Calculated properties

formula; symmetry; system; theory; remark; result; expt.
ordered Sn0.5Si2.5N4; Pm, monoclinic; -; HSEsol+SOC; -; average volume per atom 11.1 Å³ per atom; -
IrCuAl2; P-6m2, hexagonal; -; r2SCAN; -; average volume per atom 13.8 Å³ per atom; -
CsInO2; R-3m, rhombohedral; -; PBEsol+D3; -; ΔHf -1.72 eV atom⁻¹; -
Al4PAs3; P-4m2; -; GFN1-xTB (tight binding); -; wavenumber of the lowest-lying optical phonon at the Brillouin zone centre (negative if imaginary) 53.87 1/cm; -
Zr3HfN4; Pmm2; -; SevenNet-0 (machine-learned potential); without LO-TO splitting; highest-frequency Γ mode without LO–TO splitting 610 1/cm; -
TiTa2Si6; C222, orthorhombic; -; r2SCAN; -; density of states N(E) averaged over approximately EF ± 0.2 eV 0.228 states/eV per atom; -
GaB2P3; P3m1; at 16 GPa; HSE06; -; calculated lowest direct bandgap 2.029 eV; -
Sn3Cd2HgTe6; P3m1, trigonal; -; r2SCAN; -; directionally averaged hole effective mass (harmonic mean) 0.548 m_0; -
Zn2NiCu; P4/mmm, tetragonal; -; PBEsol; -; average volume per atom 11.9 Å³ per atom; -
Al3As2Bi; Imm2, orthorhombic; -; PBEsol; -; "directionally averaged hole effective mass (harmonic mean) 0.348 m_0; arithmetic mean of the Voigt and Reuss shear moduli 33.05 GPa; polycrystalline Young's modulus (Hill) 83.90 GPa; polycrystalline Poisson's ratio ν (Hill average) 0.269; isotropic aggregate VP 4.684 km s⁻¹"; -
CrB-type HfNi; -; -; PBEsol; -; ΔHf -0.51 eV atom⁻¹; formation enthalpy = -96.6 kJ/mol (298 K, direct synthesis calorimetry)
WCrSi2C4; P3m1; -; HSE06; -; average volume per atom 11.2 Å³ per atom; -
LiCd2GaS4; I-42m; +3% biaxial strain in the (001) plane, other dimensions held; PET-OMat-S (machine-learned potential); without LO-TO splitting; highest-frequency Γ mode without LO–TO splitting 300 1/cm; -
BeCu2BrCl3; Cm; -; HSE06; -; "cell parameter a 7.845 Å; unit-cell parameter b 7.978 Å; lattice constant c 6.213 Å; theoretical density 3.466 g/cm^3; ⟨dNN⟩ 2.145 Å; β (conventional cell) 127.4 deg"; -
Mg2HfGe3O10; Cm; -; PBEsol; -; ΔHf -2.28 eV atom⁻¹; -
Sr2ZnPbTe4; P2/m, monoclinic; -; r2SCAN; -; directionally averaged hole effective mass (harmonic mean) 0.788 m_0; -
In2NP; P3m1; -; PBEsol; without LO-TO splitting; highest-frequency Γ mode without LO–TO splitting 524 1/cm; -
KAgTl2O2; Cm, monoclinic; -; PBEsol; -; average volume per atom 21.6 Å³ per atom; -
Ag2Pb2S3; C2/m, monoclinic; -; PET-OMAD-S (machine-learned potential); -; wavenumber of the lowest-lying optical phonon at the Brillouin zone centre (negative if imaginary) 16.98 1/cm; -
Cs2CdTe2; Ibam, orthorhombic; at the lattice parameters of Fr2CdTe2; r2SCAN; -; "wavenumber of the lowest-lying optical phonon at the Brillouin zone centre (negative if imaginary) 35.52 1/cm; relative permittivity εr (electronic contribution, averaged over directions) 4.227; orientationally averaged refractive index in the long-wavelength limit 2.056"; -
SrPbCl4; P4/mmm, tetragonal; -; DD-RSH-CAM+SOC; -; calculated electronic band gap 5.01 eV; -
Pb2SnI6; R-3m, rhombohedral; -; r²SCAN+rVV10; -; average volume per atom 41.8 Å³ per atom; -
Cs2PdSe2; Immm; -; r²SCAN+D3(BJ)-ATM; -; "wavenumber of the lowest-lying optical phonon at the Brillouin zone centre (negative if imaginary) 42.93 1/cm; relative permittivity εr (electronic contribution, averaged over directions) 5.850; orientationally averaged refractive index in the long-wavelength limit 2.419"; -
RbAg3Se2; P-3m1, trigonal; -; PET-MAD-S 1.6 (machine-learned potential); -; ΔHf -0.50 eV atom⁻¹; -
SrSiO3; R3m, rhombohedral; at the lattice parameters of SrCO3; HSE06; -; calculated electronic band gap 3.89 eV; -
MnFeInGa; Pmmm, orthorhombic; -3% equibiaxial strain in (010), other strain components zero; HSE06; -; wavenumber of the lowest-lying optical phonon at the Brillouin zone centre (negative if imaginary) 101.8 1/cm; -
Cu3Au-type PtCu3; -; ε_[110] = +3%, uniaxial; PBEsol; -; wavenumber of the lowest-lying optical phonon at the Brillouin zone centre (negative if imaginary) 133.0 1/cm; -
ScAl2; P6/mmm, hexagonal; -; PBEsol; -; electrical resistivity at 300 K 12.9 μΩ cm; -
ordered AgIn0.5Ga0.5Br2I2; P1, triclinic; -; r2SCAN; -; "theoretical density 4.389 g/cm^3; ⟨dNN⟩ 2.566 Å; cell parameter a 7.286 Å; unit-cell parameter b 7.386 Å; lattice constant c 8.915 Å; avg. distance from Ga to its 4 NNs 2.462 Å"; -
ordered MoS0.5Te1.5; P-3m1, trigonal; -; r²SCAN+rVV10; without LO-TO splitting; highest-frequency Γ mode without LO–TO splitting 397 1/cm; -
Rb3Al2GaBi3H3; R3; +3% uniaxial strain along [1-100]; SevenNet-0+D3(BJ) (machine-learned potential); -; wavenumber of the lowest-lying optical phonon at the Brillouin zone centre (negative if imaginary) 39.50 1/cm; -
InGa5BAs7; R3m; +3% uniaxial strain along [0001]; r²SCAN+rVV10; -; average volume per atom 22.4 Å³ per atom; -